DFT results

Task: estimate the DFT-PBEsol result for TaTiCo6 (I4mm) (1 + 1 superlattice).
Answer: formation energy from the elements -0.23 eV atom⁻¹

Task: estimate the DFT-r2SCAN result for rhombohedral Sc4As2BiSb (R-3m) (1 + 1 superlattice).
Answer: calculated band-gap energy 0.00 eV

Q: What does rVV10 give for tetragonal TiNb2Cd (P42/mmc)?
A: The density of states within about 0.4 eV of the Fermi energy is 1.278 states/eV per atom.

Task: estimate the DFT-HSE06 result for tetragonal CeSnO4 (P4/nmm) (2 + 2 superlattice).
Answer: formation energy from the elements -2.45 eV atom⁻¹

Q: What does DFT-r2SCAN give for hexagonal SrLiP (P-6m2)?
A: The formation energy from the elements is -1.07 eV atom⁻¹.

Task: estimate the PBEsol+DMFT result for cubic Fe3Ge (Fm-3m).
Answer: long-time d-shell moment in the paramagnet (maximum over sites) 2.353 μ_B and largest unscreened (instantaneous) d-shell local moment 2.608 μ_B

Q: What does DFT-r2SCAN give for orthorhombic Nb2Al3Pt3 (Pmmn) (2 + 2 superlattice)?
A: The density of states within about 0.4 eV of the Fermi energy is 0.607 states/eV per atom.

Task: estimate the mBEEF result for monoclinic BaCaPt4Bi2Sb2 (Pm) (1 + 1 superlattice) (remark: doubtful: it includes the strain energy of another functional's geometry).
Answer: formation energy from the elements -0.81 eV atom⁻¹

Q: What does optPBE-vdW give for orthorhombic BaSrAu2P2 (Pmm2) (2 + 2 superlattice)?
A: The density of states within about 0.4 eV of the Fermi energy is 0.250 states/eV per atom.

Task: estimate the DFT-PBEsol result for BaSrAu2As2 (P-6m2) (2 + 2 superlattice).
Answer: R at 589 nm 50.78 %, refractive index n (λ = 589 nm) 3.975, extinction coefficient κ (λ = 589 nm) 2.748, refractive index n (λ = 193 nm) 1.555 and extinction coefficient κ (λ = 193 nm) 1.651

Q: What does DFT-PBEsol give for La2Co2NiPt (Pmma) (1 + 1 superlattice)?
A: The magnetic moment per atom is 0.13 μ_B/atom.

Q: What does WC give for Sr2HgSn (P4/mmm)?
A: The density of states within about 0.4 eV of the Fermi energy is 0.448 states/eV per atom.

Q: What does DFT-PBEsol give for tetragonal SrLiIn2Sn (I4mm)?
A: The calculated band-gap energy is 0.00 eV.

Q: What does DFT-PBEsol give for InBiV2O8 (I-4) (1 + 1 superlattice)?
A: The photon energy at which the absorption coefficient reaches 10 μm⁻¹ is 2.208 eV, the R at 589 nm is 28.63 %, the refractive index n (λ = 589 nm) is 3.292, the extinction coefficient κ (λ = 589 nm) is 0.170, the refractive index n (λ = 193 nm) is 2.408 and the extinction coefficient κ (λ = 193 nm) is 1.935.

Task: estimate the DFT-HSE06 result for Rb2AgAuC4 (P-4m2) (2 + 2 superlattice).
Answer: atomic volume 28.2 Å³ per atom

Q: What does RPA@r²SCAN give for tetragonal AgHfZrPd (P4mm)?
A: The formation energy from the elements is -0.41 eV atom⁻¹.

Task: estimate the MACE-MPA-0 (machine-learned potential) result for tetragonal CdTiAl2 (P4/mmm).
Answer: elastic constant C44 74.79 GPa, frequency of the highest optical mode at Γ in the computed cell 287.6 cm^-1, Poisson's ratio (Hill) 0.245, v_L (polycrystal) 5.937 km s⁻¹, speed of sound (shear waves, polycrystal) 3.451 km s⁻¹ and θ_D from elastic constants 445.2 K

Task: estimate the PBEsol+DMFT result for Co2HfSi2 (I4/mmm).
Answer: long-time d-shell moment in the paramagnet (maximum over sites) 0.113 μ_B, largest unscreened (instantaneous) d-shell local moment 1.347 μ_B and effective mass enhancement 1.238

Q: What does DFT-r2SCAN give for Ca2Ir2In (Immm)?
A: The a-axis lattice constant is 4.301 Å, the unit cell dimension b is 5.841 Å, the c-axis length is 8.796 Å, the density is 8.707 g/cm^3, the average distance from each atom to its closest neighbor is 2.769 Å and the mean nearest-neighbour (NN) distance of iridium for a coordination number of 3 is 2.648 Å.

Task: estimate the EAM (force field) result for PdNi3 (P63/mmc).
Answer: elastic constant C44 38.46 GPa, frequency of the highest optical mode at Γ in the computed cell 273.3 cm^-1, Poisson's ratio (Hill) 0.342, v_L (polycrystal) 4.716 km s⁻¹, speed of sound (shear waves, polycrystal) 2.312 km s⁻¹ and θ_D from elastic constants 336.8 K

Q: What does DFT-HSE06 give for A-type Y2O3?
A: The formation energy from the elements is -3.73 eV atom⁻¹.
As measured, Y2O3 (Ia-3) has a formation enthalpy of -1900 kJ/mol (298 K).

Task: estimate the DFT-PBEsol result for tetragonal MnMoCo2Ni4 (P4/mmm) (1 + 1 superlattice).
Answer: formation energy from the elements -0.05 eV atom⁻¹

Task: estimate the DFT-PBEsol result for trigonal Ag2AuIn (P3m1).
Answer: density of states within about 0.4 eV of the Fermi energy 0.243 states/eV per atom

Q: What does r²SCAN+SOC give for rhombohedral MnAsTe2 (R-3m) (1 + 1 superlattice)?
A: The density of states within about 0.4 eV of the Fermi energy is 0.609 states/eV per atom, the maximum atom-resolved spin moment is 4.144 μ_B and the maximum on-site orbital magnetic moment (absolute value) is 0.027 μ_B.

Q: What does MACE-MPA-0 (machine-learned potential) give for orthorhombic NiGe?
A: The atomic volume is 13.7 Å³ per atom.
In experiments on NiGe (Pnma), the volume is 13.40 Å³/atom (diffraction).

Task: estimate the revTPSS result for orthorhombic RuB2.
Answer: density of states within about 0.4 eV of the Fermi energy 0.244 states/eV per atom

Task: estimate the DFT-PBEsol result for tetragonal Nb2Co (I4/mcm).
Answer: formation energy from the elements -0.19 eV atom⁻¹

Q: What does WC give for tetragonal Ca2Sn2AsP (P4mm)?
A: The density of states within about 0.4 eV of the Fermi energy is 0.235 states/eV per atom.

Q: What does DFT-r2SCAN give for tetragonal PtRhIn4 (P4/mmm) (1 + 1 superlattice)?
A: The formation energy from the elements is -0.50 eV atom⁻¹.

Task: estimate the DFT-r2SCAN result for rhombohedral MoTe2F (R-3m) (remark: doubtful: the cell's symmetry or starting geometry may have kept it from a lower structure).
Answer: formation energy from the elements -0.41 eV atom⁻¹

Q: What does DFT-HSE06 give for Pd4Ag2ZnHg (Pmma) (2 + 2 superlattice)?
A: The calculated band-gap energy is 0.00 eV.

Q: What does DFT-PBEsol give for cubic YCd3 (Fm-3m)?
A: The a-axis lattice constant is 7.047 Å, the density is 8.090 g/cm^3, the average distance from each atom to its closest neighbor is 3.051 Å and the mean nearest-neighbour (NN) distance of yttrium for a coordination number of 8 is 3.051 Å.
In the lab, it shows a = 7.412 Å (diffraction).